DFT results

orthorhombic ZnSiO3 (zinc metasilicate) (Amm2) | AM05+U | atomic volume: 12.7 A^3/atom [experiment: ZnSiO3 (C2/c): volume 11.05 Å³/atom (diffraction)]
tetragonal Ti3Cu4 (I4/mmm), uniaxially strained by +0.5% along [001] | MACE-MPA-0 (machine-learned potential) | atomic volume: 14.0 A^3/atom [experiment: unstrained Ti3Cu4 (I4/mmm): volume 13.86 Å³/atom (diffraction)]
monoclinic SrBiBS4 (C2/m), (100) in-plane biaxial strain of +1.2% | MACE-MPA-0 (machine-learned potential) | atomic volume: 24.4 A^3/atom
tetragonal CaIrSn3 (I4mm) | LDA | atomic volume: 24.2 A^3/atom
tetragonal RbAgS (P4/nmm) | PBEsol | atomic volume: 24.4 A^3/atom
trigonal In4N3Sb (P3m1) | PET-OMat-S (machine-learned potential) | atomic volume: 19.9 A^3/atom
tetragonal RbCsAu4P2 (I-4m2) | AM05 | atomic volume: 32.6 A^3/atom
trigonal BaSrAlGa3O8 (P3) | r²SCAN+D4 | atomic volume: 14.2 A^3/atom
trigonal NaFeO6Br (P312) | r2SCAN | atomic volume: 11.6 A^3/atom
monoclinic Nb2CoPd3 (C2) | PBEsol | atomic volume: 14.6 A^3/atom
tetragonal HfZrTa2Si2 (I4mm) | r2SCAN | atomic volume: 17.9 A^3/atom
SrAg2Te2 (P-3m1) | r2SCAN | atomic volume: 29.5 A^3/atom